Computed values

Within HSE06, Ti$_{2}$TaVO$_{8}$ (titanium tantalum vanadium oxide) (No. 44) is found to have a cell volume per atom of 10.7 Å³ per atom. I$_{2}$NbSeTe (No. 12) was studied in r²SCAN+D3(BJ), where its cell volume per atom equals 31.6 Å³ per atom. TaV3Mo2Os2 (Pn-3m) was studied in PBEsol, where its cell volume per atom equals 14.3 Å³ per atom. Within PBEsol, MoPt2Cu (Cmmm) is found to have a cell volume per atom of 14.1 Å³ per atom. MgV$_{4}$AlC$_{2}$ (magnesium vanadium aluminum carbide) (No. 187) was studied in r2SCAN, where its cell volume per atom equals 12.5 Å³ per atom. the Ta-Sn compound Ta$_{2}$Sn (No. 139) was studied in r2SCAN, where its cell volume per atom equals 19.0 Å³ per atom. Within MACE-MPA-0 (machine-learned potential), AgAs$_{4}$Cu$_{3}$O$_{4}$Th$_{4}$ (No. 121) is found to have a cell volume per atom of 17.0 Å³ per atom. Al$_{2}$As$_{4}$Ga$_{5}$In$_{3}$P$_{6}$ (No. 5) was studied in SG4, where its cell volume per atom equals 22.6 Å³ per atom. Within PBEsol, SrMgZnCuSi2 (C2/m) is found to have a cell volume per atom of 18.6 Å³ per atom. Within PBEsol, Al$_{2}$Ga$_{2}$Ir$_{3}$PtZr$_{4}$ (No. 44) is found to have a cell volume per atom of 17.0 Å³ per atom. Within r2SCAN, HfZrCoAs (hafnium zirconium cobalt arsenide) (No. 11) is found to have a cell volume per atom of 17.3 Å³ per atom. Within PET-OMAD-S (machine-learned potential), Pb6Sn6S8TeSe3 (Cm) is found to have a cell volume per atom of 25.9 Å³ per atom. Experimentally, Sb2OS2 (P-1) has a volume of 22.01 Å³/atom (diffraction). Sb2OS2 (C2/m) was studied in WC, where its cell volume per atom equals 21.0 Å³ per atom. InAlPAs (P2221) was studied in PET-OMAD-S (machine-learned potential), where its cell volume per atom equals 24.0 Å³ per atom. Within PBEsol, the Nb-V-Cr-Co compound NbVCrCo (No. 139) is found to have a cell volume per atom of 12.9 Å³ per atom. TiRh2Au6 (Immm) was studied in PET-OMat-S (machine-learned potential), where its cell volume per atom equals 16.7 Å³ per atom. the Ba-La-Co-Cu compound Ba$_{3}$La$_{6}$Co$_{2}$Cu (No. 162) was studied in PET-OMat-S (machine-learned potential), where its cell volume per atom equals 38.5 Å³ per atom. Ca2Pd2CuGe3 (Pm) was studied in PET-OMat-S (machine-learned potential), where its cell volume per atom equals 19.8 Å³ per atom. Within PBEsol, the Y-Pt-Ga-Al compound YPtGa$_{2}$Al$_{4}$ (No. 123) is found to have a cell volume per atom of 18.2 Å³ per atom. Mg3Si2 (P43212) was studied in PET-MAD-S 1.6 (machine-learned potential), where its cell volume per atom equals 18.8 Å³ per atom. the Mn-Cd compound MnCd$_{6}$ (No. 63) was studied in PET-OMat-S (machine-learned potential), where its cell volume per atom equals 21.1 Å³ per atom. the Zn-In-Ga-Mg compound Zn$_{4}$InGaMg$_{2}$ (No. 2) was studied in HISS, where its cell volume per atom equals 18.2 Å³ per atom. the Zr-Ta-Co-Ni compound Zr$_{5}$Ta$_{3}$Co$_{2}$Ni$_{2}$ (No. 8) was studied in MACE-MPA-0 (machine-learned potential), where its cell volume per atom equals 17.3 Å³ per atom. Within PBEsol, the Ti-W-Al compound Ti$_{6}$WAl$_{5}$ (No. 65) is found to have a cell volume per atom of 15.8 Å³ per atom.